Q: What does DFT-PBEsol give for WZ indium phosphide (biaxially strained by -2% in the (0001) plane)?
A: The theoretical band gap E_g is 0.7 eV.
Experimentally, InP (P63mc) has a band gap of 1.42 eV (nanostructure, 300 K, photoluminescence).

Task: estimate the PBE+D3(BJ) result for monoclinic SnGe3Si2N8 in Pm (biaxially strained by +1% in the (001) plane).
Answer: hole eff. mass (directional harmonic avg.) 2.051 m_0, energy relative to the unstrained structure 1.981 meV atom⁻¹ and average in-plane stress (σ_xx + σ_yy)/2 (tensile > 0) 2.540 GPa

Q: What does PET-OMat-S (machine-learned potential) give for zinc-blende SiGe?
A: The ΔE relative to Cm is 9.37 meV atom⁻¹.

Task: estimate the DFT-PBEsol result for rhombohedral MnZnC2O6 in R-3.
Answer: volume per atom 10 Å^3/atom

Q: What does DFT (LDA) give for trigonal TaSiCSn in P3m1?
A: The mean density of states in a window of roughly ±0.2 eV centred on E_F is 0.723 states/eV per atom.

Task: estimate the DFT (LDA) result for tetragonal CdZnSe2 in P-4m2.
Answer: volume per atom 24 Å^3/atom

Q: What does LAK give for TiZrN2 in P-6m2?
A: The formation energy is -1.7 eV/atom.

Task: estimate the HSE06@PBE result for orthorhombic AlBN2 in Pmm2.
Answer: theoretical band gap E_g 4.4 eV

Q: What does DFT-PBEsol give for rhombohedral NaBiZr2O6 in R3 (ε_biax = +2% in the (10-10) plane, all other strains zero)?
A: The static k value is 38.

Q: What does WC give for cubic Pt2SiO4 in Fd-3m?
A: The mean density of states in a window of roughly ±0.4 eV centred on E_F is 0.990 states/eV per atom.

Q: What does PBE+D3 give for trigonal NaGaSSe in P3m1 (remark: doubtful: it includes the strain energy of another functional's geometry)?
A: The formation energy is -0.3 eV/atom.

Task: estimate the DFT-PBE result for monoclinic In2GaAlN4 in Cm (ε_[100] = +0.75%, uniaxial).
Answer: largest N–ligand distance in the first coordination shell 2.199 Å and strain averaged over the two transverse directions -0.200 %

Task: estimate the DFT-PBE result for orthorhombic platinum monogermanide (ε_[010] = +2%, uniaxial).
Answer: largest Pt–ligand distance in the first coordination shell 3.043 Å and strain averaged over the two transverse directions -0.727 %

Q: What does DFT-PBEsol give for cubic KW2Se4 in Fd-3m (pressure: 3 GPa)?
A: The mean density of states in a window of roughly ±0.4 eV centred on E_F is 1.273 states/eV per atom.

Task: estimate the DFT-PBE result for monoclinic SnSi3O8 in C2 (pressure: 10 GPa).
Answer: largest O–ligand distance in the first coordination shell 1.644 Å and relative change in volume ΔV/V_0 -28.60 %

Task: estimate the DFT-PBEsol result for orthorhombic Cu6InBi in Pmm2 (biaxially strained by +2.4% in the (001) plane).
Answer: mean density of states in a window of roughly ±0.2 eV centred on E_F 0.301 states/eV per atom

Task: estimate the DFT-PBEsol result for Sc2InAl2N5 in R-3m.
Answer: hole eff. mass (directional harmonic avg.) 0.616 m_0

Task: estimate the DFT-PBEsol result for orthorhombic HfTiSi4 in Amm2.
Answer: largest Ti–ligand distance in the first coordination shell 2.770 Å

Task: estimate the DFT-PBEsol result for monoclinic Mg6ZnO7 in C2/m (ε_biax = +1% in the (100) plane, all other strains zero).
Answer: electron band mass 0.33 m_0

Q: What does revTPSS give for hexagonal TiCu in P-6m2?
A: The mean density of states in a window of roughly ±0.2 eV centred on E_F is 1.059 states/eV per atom and the ⟨v_F⟩ is 2.966 10⁵ m/s.

Task: estimate the DFT-PBE result for cubic NiN2O6 in Pa-3.
Answer: largest on-site spin moment 1.587 Bohr magnetons

Task: estimate the DFT-PBE result for rhombohedral Pr4Ir7Ni3C4 in R-3m.
Answer: length of lattice vector a 5.484 Å and c-axis length 30.95 Å

Task: estimate the PET-OMat-S (machine-learned potential) result for delta2-molybdenum mononitride.
Answer: volume per atom 10 Å^3/atom
As measured, MoN (P63mc) has a volume of 10.01 Å³/atom (diffraction).

Q: What does DFT-PBE give for SnSiO4 in P21?
A: The formation energy is -2.1 eV/atom.